hybrid DFT (HSE06) gives MgO2 (space group Pa-3) (-1% biaxial strain in the (001) plane) a calculated band-gap energy of 6.23 eV. Experiment gives MgO2 (Pa-3) an optical gap of 4.41 eV (nanostructure, UV-Vis absorption). hybrid DFT (HSE06) gives ZrAgCu4 (space group F-43m) (remark: doubtful: it includes the strain energy of another functional's geometry) an E<sub>f</sub> of -0.13 eV/atom. r2SCAN+D3(BJ) predicts that CuC<sub>2</sub>NH<sub>2</sub>Br (space group P-1, No. 2) (+2.4% (010) biaxial strain) (remark: without LO-TO splitting) has a highest-frequency Γ mode without LO–TO splitting of 3190 cm^-1. DFT (LDA) predicts that Cs<sub>3</sub>RbS<sub>2</sub> (space group P-4m2, No. 115) (at 1.5 gigapascals) has a calculated band-gap energy of 1.75 eV. DFT (r2SCAN) predicts that Ca3SeTe2 (space group Immm) has a m<sub>h</sub>* (harmonic average over directions) of 0.378 mₑ. hybrid DFT (HSE06) predicts that In<sub>3</sub>AlAs<sub>2</sub>Sb<sub>2</sub> (space group P3m1, No. 156) (at 2 gigapascals) has a calculated band-gap energy of 0.00 eV. MACE-MPA-0 (machine-learned potential) predicts that CrMoSi<sub>4</sub>C<sub>6</sub> (space group P3m1, No. 156) has an E<sub>f</sub> of 0.05 eV/atom. DFT (PBEsol) gives RuPt<sub>2</sub>AuAl<sub>2</sub> (space group P-4m2, No. 115) (remark: without LO-TO splitting) a highest-frequency Γ mode without LO–TO splitting of 346 cm^-1.